Simulation summary

hybrid DFT (HSE06) run on cubic NF3 (nitrogen trifluoride) [I23, #197] finished: calculated energy gap = 9.1 eV
r2SCAN+rVV10 run on rhombohedral Mg2InSbTe2 [R3m, #160] finished: atomic volume = 32 A^3/atom
r2SCAN+rVV10 run on orthorhombic YGe2Si(021) surface [Cmcm, #63] finished: surface energy = 1.1 J/m^2
r2SCAN+rVV10, from the Fermi surface run on cubic InTe3 [Im-3m, #229] finished: directionally averaged Drude plasma energy = 7.65 eV
hybrid DFT (HSE06) run on orthorhombic BeSiS3 [C2221, #20], temperature: 300 finished: κL along the highest-κL direction (BTE, HSE06, 300 K) = 27.37 W/m-K, average isotopically pure lattice thermal conductivity at 300 K (BTE, HSE06) = 24.07 W/m-K, four-phonon scattering fraction for heat-carrying phonons at 300 K (BTE, HSE06) = 5.3 %, mean free path above which phonons carry half of the heat at 300 K (Boltzmann transport, HSE06) = 98.3 nm, HSE06 lattice thermal conductivity in the a direction at 300 K from the phonon BTE = 26.39 W/m-K, lattice thermal conductivity κb at 300 K from HSE06 BTE calculations = 16.65 W/m-K
r2SCAN+rVV10 run on orthorhombic TcGa2Sn [Cmce, #64] finished: increase in Raman shift of the highest-energy Raman-allowed mode under a linear compression of 1% = 10.9 1/cm
r2SCAN, of the electrons alone, at long wavelengths run on hexagonal Si2O3 (silicon sesquioxide) [P-62c, #190] finished: linear birefringence = 0.047, refr. index = 1.623 [experiment: Si2O3 (phase not stated): refractive index 1.55 (film, within transparency range)]
DFT (r2SCAN) run on monoclinic KBiP2S6 [P21, #4] finished: electronic contribution to the dielectric constant from r2SCAN = 5.45
DFT (r2SCAN) run on hexagonal Tb2ScNi6Al9 [P6/mmm, #191] finished: phonon contribution to the resistivity at T = 300 K along the best-conducting axis = 12.98 micro-ohm cm, ratio of the resistivity along the least conductive direction to that along the most conductive = 2.49, phonon-limited resistivity at 77 K from the Ziman formula (r2SCAN) = 3.20 micro-ohm cm, temperature coefficient of the phonon-limited resistivity at 300 K in r2SCAN = 0.373 % per K, r2SCAN Drude scattering time τ at 300 K = 13.9 fs, Drude plasma frequency calculated with r2SCAN = 4.03 eV
DFT (r2SCAN) run on monoclinic Y2W3O12 (yttrium tungstate) [C2/c, #15] finished: atomic volume = 13 A^3/atom
Boltzmann equation in PET-MAD, on a structure that the potential relaxed and DFT didn't, with Sb's mass set to 92.9 run on monoclinic NbSbO5 [Cc, #9], temperature: 300, mass of: Sb, mass: 92.9 finished: κC/(κP + κC) at T = 300 K (MLIP-based phonon BTE, mass substitution on one element) = 3.00 %, four-phonon scattering fraction for heat-carrying phonons at 300 K (BTE, MLIP, one element's mass changed) = 3.0 %, phonon mean free path at 50% cumulative lattice thermal conductivity at 300 K (BTE, machine-learning potential, one element's mass changed) = 55.6 nm, κ_lat(300 K) along the a axis from the BTE with MLIP force constants and mass substitution on one element = 9.68 W/m-K, κL along b at 300 K (BTE, MLIP, one element's mass modified) = 12.53 W/m-K, lattice thermal conductivity along the c axis at 300 K (BTE, machine-learning potential) with the atomic mass of one element changed = 14.97 W/m-K
hybrid DFT (HSE06) run on orthorhombic NaInSb2 [Aem2, #39] finished: calculated energy gap = 0.0 eV
DFT-PBEsol run on tetragonal BaPt3Si [P4mm, #99] finished: magnetic moment = 0.0 Bohr magnetons per atom
r2SCAN+rVV10 run on orthorhombic ThVO4Br [Cmcm, #63] finished: calculated direct gap Eg^dir = 2.01 eV
DFT (r2SCAN) run on monoclinic ordered ZnSb1.5As0.5 [P21/c, #14] finished: modulus of rigidity = 26 GPa, Young's modulus = 67 GPa
DFT (r2SCAN) run on orthorhombic Cu3SiAsSe3 [Pmn21, #31] finished: current spin polarization (I_maj − I_min)/(I_maj + I_min) = 0.00 %, minimum directional plasma frequency = 1.68 eV, largest principal value of the plasma frequency tensor = 3.10 eV, resistivity scaling figure of merit ρ0 × λ = 25.0 10⁻¹⁶ Ω m², (ρλ)_min (best transport axis) = 18.1 10⁻¹⁶ Ω m², highest ρλ among the transport axes = 58.8 10⁻¹⁶ Ω m²
DFT (r2SCAN) run on monoclinic Al6O3(PO4)4 [C2, #5] finished: magnetic moment = 0.0 Bohr magnetons per atom
DFT (r2SCAN) run on Mg5HgSi [P4/mmm] finished: ratio of the two largest principal plasma energies (smaller/larger) = 1, flat-surface solar absorptance = 39 %, T_vis (daylight, 10 nm thick film) = 12 %, LSPR quality factor −ε′/ε″ (λ = 300 nm) = 1.51, R at 300 nm = 73 %, polarised reflectance contrast ΔR at 300 nm = 4 points
r2SCAN+D4 run on orthorhombic Th2Te5 [Cmcm, #63] finished: atomic volume = 32 A^3/atom
r2SCAN+rVV10 run on rhombohedral Si2OS3 [R-3, #148] finished: ρ_calc = 2.23 g/cm3, energy relative to competing phases = 45 meV atom⁻¹, atomisation energy per atom = 4.90 eV/atom
DFT (r2SCAN) run on tetragonal LaMgZnNbN4 [I-4, #82] finished: calculated Kane energy EP of the lowest direct interband transition = 0.29 eV
DFT (r2SCAN) run on monoclinic Hf2Te [C2/m, #12] finished: atomic volume = 24 A^3/atom
HSE06+D3 run on WS2 [P63/mmc] finished: calculated energy gap = 1.3 eV [experiment: band gap 1.35 eV (2H)]
phonons alone in r2SCAN, at 300 K run on V2CAs MAX phase, spin-orbit: if heavy finished: intrinsic (phonon-limited) resistivity ρe-ph at T = 300 K (r²SCAN plus SOC correction, if any) = 29.25 micro-ohm cm, electron λ_mfp (300 K, r2SCAN, any SOC correction applied) = 4.4 nm